Simulation summary

crystal & space group & system & method & remark & result & measured \\
\hline
tetragonal Mg1 O3 Ti1 & I4/mcm, No. 140 & - & PBEsol & doubtful & m_e* 0.76 m_e & - \\
hexagonal Cu8 Gd3 Pb4 & P6₃mc, No. 186 & - & PBE+U & - & lattice parameter along the a axis 9.332 Å; c-axis length 7.801 Å & - \\
cubic Hg1 Pd2 Ti1 & Fm3̄m, No. 225 & lattice parameters set to TiPd₂Zn values & PBE & - & average DOS within approximately ±0.2 eV of the Fermi level 0.767 states/eV per atom; ⟨v_F⟩ 3.702 10⁵ m/s & - \\
tetragonal Cu1 Gd2 O4 & I4/mmm, No. 139 & - & PBEsol & - & magnetization M 2.00 Bohr magnetons per atom & - \\
HfWO2 & P-6 & - & PET-OMat-S (machine-learned potential) & - & V/N 12.7 Å^3/atom & - \\
tetragonal ordered BaZr₀.₅Ti₀.₅O₃ & P4/mmm, No. 123 & at a pressure of 16 GPa & PBEsol & - & lattice parameter along the a axis 5.603 Å; c-axis length 3.994 Å; density 6.751 g cm⁻³; average nearest-neighbor distance ⟨d_NN⟩ 2.117 Å; shortest Ba–X distance (X in the first shell) 2.801 Å; largest Ba–ligand distance in the first coordination shell 2.813 Å & - \\
trigonal Fe1 Ni1 Te2 & P3̄m1, No. 164 & (101̄0) in-plane biaxial strain of -4.5%, no out-of-plane cell relaxation & PBEsol & - & theoretical electronic band gap 0.00 eV & - \\
orthorhombic GdScO₃ & - & under biaxial strain of -1.5% in the (001) plane & PBE & - & V/N 12.6 Å^3/atom & unstrained GdScO3 (Pnma): volume 12.47 Å³/atom (diffraction) \\
rhombohedral Co1 O1 Pt1 Se1 & R3m, No. 160 & under biaxial strain of -2.4% in the (101̄0) plane & PBE & - & V/N 14.0 Å^3/atom & - \\
tetragonal Al1 O4 Ta1 & I4₁/amd, No. 141 & - & MACE-MPA-0 (machine-learned potential) & - & V/N 11.0 Å^3/atom & Al1 O4 Ta1 (C2/m): volume 11.73 Å³/atom (diffraction) \\
ordered Bi₂Te₀.₅Se₂.₅ & - & sheet & r2SCAN & - & theoretical electronic band gap 1.17 eV & - \\
hexagonal Ge1 Mn1 Rh1 & P6̄2m, No. 189 & - & WC & doubtful: it includes the strain energy of another functional's geometry & formation energy per atom -0.34 eV/atom & - \\